{"formula": "Rh₆SrSb₃As", "sg": "P6̄m2, #187", "case": "Ni(Rh) defect (11-fold site), on 1 of 18 sublattice sites", "xc": "PBEsol", "ΔE_sub [eV]": 0.68}
{"formula": "La2GaN3", "sg": "C2/c", "case": "(001) surface, 17.8 Å film", "xc": "r2SCAN", "E_surf [J/m2]": 1.37}
{"formula": "gallium niobate", "sg": "C2/m, #12", "xc": "HSE06+BSE", "exciton binding energy (lowest direct state) [eV]": 1.017, "lowest optically allowed excitonic transition energy [eV]": 4.781, "n at 589 nm including e–h interaction": 2.147}
{"formula": "Cs4Fe2O5", "sg": "C2/c", "case": "neutral O vacancy (site 2 of 3), 44-atom cell, from the pure elements", "xc": "r²SCAN+rVV10", "remark": "not the ground state; doubtful: it includes the strain energy of another functional's geometry", "defect formation enthalpy ΔHf [eV]": 3.76}
{"formula": "Bi₂S₃O₁₂", "sg": "C2/c, #15", "xc": "DD-RSH-CAM", "computed maximum bandgap in the neighbourhood of the Fermi energy [eV]": 7.931, "computed energy separation between the highest filled and lowest empty states [eV]": 7.931}
{"formula": "lithium niobate-type magnesium metatitanate", "xc": "PBEsol", "median photon energy of the optical transitions [eV]": 6.598, "direction-averaged hole mass mh (harmonic mean) [m0]": 1.851}
{"formula": "Mo-Pt-Ni compound MoPtNi₂", "sg": "I4/mmm, #139", "case": "(100)-oriented surface, thickness t = 9.3 Å", "xc": "HSE06", "DOS near EF (about ±0.2 eV) [states/eV per atom]": 0.574}
{"formula": "FeGa2Al6", "sg": "P-62m", "xc": "r2SCAN", "lattice parameter a [Å]": 6.997, "length of lattice vector c [Å]": 3.260, "calculated density [g/cm^3]": 4.291, "⟨dNN⟩ [Å]": 2.509, "shortest interatomic distance [Å]": 2.422}
{"formula": "Ga₆In₆As₁₁P", "sg": "Amm2, #38", "xc": "r²SCANh", "computed E_gap [eV]": 1.05}
{"formula": "RuN2", "sg": "Pnnm", "case": "(001) surface, 6.7 Å film", "xc": "WC", "workfunction [eV]": 3.92}
{"formula": "palladium silver antimonide Pd₂AgSb", "sg": "Fm3̄m, #225", "case": "(110)-oriented surface, thickness t = 4.6 Å", "xc": "r²SCAN+SOC", "computed E_gap [eV]": 0.00}
{"formula": "GdSeO3Cl", "sg": "Pnma", "case": "(010) surface, 10.5 Å film", "xc": "PBEsol", "electron affinity χ [eV]": 4.22}
{"formula": "wolframite-type NiMoO4", "sg": "P2/c", "case": "La substituting for Mo, 1 in 4", "xc": "HSEsol", "remark": "not the ground state", "computed maximum bandgap in the neighbourhood of the Fermi energy [eV]": 1.288, "computed energy separation between the highest filled and lowest empty states [eV]": 1.288, "net spin magnetisation per cell [μB]": 5, "maximum local spin moment [μB]": 1.720, "observed": "undoped NiMoO4 (P2/c): band gap = 1.7 eV (polycrystal, 295 K, optical reflectance edge)"}
{"formula": "Ca-Pt-Pd-Zn compound Ca₂Pt₃PdZn₄", "sg": "P4̄m2, #115", "case": "Li(Zn) defect (site 2 of 3), on 1 of 16 sublattice sites", "xc": "PET-OMat-S (machine-learned potential)", "ΔE_sub [eV]": 0.07}
{"formula": "lithium aluminum disulfide", "sg": "R3m, #160", "xc": "HSE06", "computed E_gap [eV]": 3.29}
{"formula": "zinc molybdate", "sg": "P2/c, #13", "case": "As(O) defect (2-fold site), on 1 of 16 sublattice sites", "xc": "HSE06", "ΔE_sub [eV]": 5.01}
{"formula": "Ti-Co-Pt compound TiCo₂Pt", "sg": "P4/mmm, #123", "xc": "HSE06", "remark": "doubtful: a missing or small moment may come from starting with too little spin, or none", "E_f [eV/atom]": -0.25}
{"formula": "hafnium bismuth telluride HfBiTe", "sg": "R3̄m, #166", "case": "isolated sheet, layer count 4", "xc": "r²SCAN+D3(BJ)", "⟨dNN⟩ [Å]": 2.905, "geometric thickness (center to center of the outermost atoms) [Å]": 25.89, "average layer-to-layer distance [Å]": 7.342}
{"formula": "YbLaSe₂S", "sg": "Cmc2₁, #36", "xc": "mBJ", "remark": "4f levels left out", "computed E_gap [eV]": 1.38}
{"formula": "magnesium rhodium silicide Mg₂Rh₂Si", "sg": "P4/mbm, #127", "case": "neutral V(Rh) defect, 40-atom host supercell", "xc": "HSE06", "DOS near EF (about ±0.4 eV) [states/eV per atom]": 0.288}
{"formula": "Cu2PSe4", "sg": "I-42m", "case": "(101) surface, 9.7 Å film", "xc": "optB86b-vdW", "workfunction [eV]": 5.47}
{"formula": "ordered Zn₀.₇₅Cd₀.₂₅S₀.₂₅Se₀.₅Te₀.₂₅", "sg": "Ima2, #46", "xc": "r2SCAN", "mean atomic volume [Å³/atom]": 24.8}
{"formula": "Ag-Al compound Ag₆Al", "sg": "R3̄, #148", "case": "(0001)-oriented surface, thickness t = 9.3 Å", "xc": "HISS", "DOS near EF (about ±0.2 eV) [states/eV per atom]": 0.251}
{"formula": "ordered GaTe₀.₇₅S₀.₂₅", "sg": "P3̄m1, #164", "case": "Cd(Ga) defect (site 2 of 4), on 1 of 24 sublattice sites", "xc": "LDA", "remark": "doubtful: it includes the strain energy of another functional's geometry", "ΔE_sub [eV]": 0.87}
{"formula": "PdN₂O₆", "case": "neutral V(N) defect in a sheet, 36-atom host supercell", "xc": "HISS", "remark": "doubtful", "E_vac − E_VBM [eV]": 9.26}
{"formula": "CaTa4O11", "sg": "P6322", "xc": "PBE0", "computed maximum bandgap in the neighbourhood of the Fermi energy [eV]": 5.945, "computed energy separation between the highest filled and lowest empty states [eV]": 5.945, "observed": "band gap = 4.4 eV (powder)"}
{"formula": "scheelite-type BaMoO4", "sg": "I41/a", "case": "Si substituting for O, 1 in 16", "xc": "HSE06", "ΔE_sub [eV]": 7.01}
{"formula": "SrGeOSe₂ (100) surface", "sg": "P2₁2₁2₁, #19", "case": "thickness t = 9.3 Å", "xc": "HSE06", "computed smallest valence-to-conduction band gap at the same k-point [eV]": 2.838, "observed": "bulk SrGeOSe2 (orthorhombic, P212121): band gap = 3.16 eV"}
{"formula": "FeIr2Ni8", "sg": "C2/m", "case": "(110) surface, 3.4 Å film", "xc": "HSE06", "computed E_gap [eV]": 0.00}
{"formula": "Sc-Co-Cu-In compound ScCoCuIn", "sg": "F4̄3m, #216", "xc": "MACE-MPA-0 (machine-learned potential)", "wavenumber of the lowest-lying optical phonon at the Brillouin zone centre (negative if imaginary) [cm-1]": 95.54}
{"formula": "MgMnRhPt", "sg": "F-43m", "case": "(110) surface, 6.5 Å film", "xc": "PBEsol", "workfunction [eV]": 4.47}
{"formula": "Ba-Ca compound Ba₃Ca₄", "sg": "I4/mmm, #139", "xc": "r2SCAN", "E_f [eV/atom]": 0.03}